Computed values

AlAs (aluminum arsenide), +6.75% shear, axes [110] and [001] by PBEsol -> static dielectric constant 11.7 [experiment: unstrained AlAs (zincblende, F-43m): static permittivity 10.1 (300 K)]
GaAlN2 (space group P4/mmm), -1% uniaxial strain along [001] by PBE -> static dielectric constant 35.1
beta-GaN, biaxially strained by +1.2% in the (001) plane by PBEsol -> static dielectric constant 10.7 [experiment: unstrained GaN (zincblende, F-43m): static permittivity 9.3]
GaP (gallium phosphide) (space group R-3m), biaxially strained by -2.4% in the (10-10) plane by PBE (remark: doubtful) -> static dielectric constant 13.5 [experiment: unstrained GaP (F-43m): static permittivity 11.11]
La2LuScO6 (space group P-6m2) by PBEsol -> static dielectric constant 19.6
rock-salt BaTe (space group Fm-3m) by PBEsol -> static dielectric constant 12.7
4H-SiC (space group P63mc) by PBEsol -> static dielectric constant 10.6 [experiment: static permittivity 9.66 (4H, 300 K)]
ScCuS2 (scandium copper sulfide) (space group P3m1) by PBE -> static dielectric constant 20.8
willemite-II Si3N4, -1% axial strain in the [001] direction by PBE -> static dielectric constant 9.4 [experiment: unstrained Si3N4 (amorphous): static permittivity 7.5 (298 K)]
ordered W0.5Mo0.5O3 (space group Amm2), under an applied pressure of 3 GPa by PBE -> static dielectric constant 248.6
CsCl-type RbBr (space group Pm-3m) by PBEsol -> static dielectric constant 7.9 [experiment: RbBr (Fm-3m): static permittivity 5 (at 2 MHz)]
GeHfO4 (space group F-43m) by PBEsol -> static dielectric constant 4.0
Na3ClI2 (space group P-3m1), biaxially strained by +3% in the (0001) plane by PBE -> static dielectric constant 9.5
ordered Ga0.125Al0.875As (space group P-4m2) by PBEsol -> static dielectric constant 12.0
CsKBr2 (space group P-3m1) by PBE -> static dielectric constant 6.2
wurtzite CdS, biaxially strained by +1.2% in the (11-20) plane by PBEsol (remark: doubtful) -> static dielectric constant 9.8 [experiment: unstrained CdS (P63mc): static permittivity 9.12]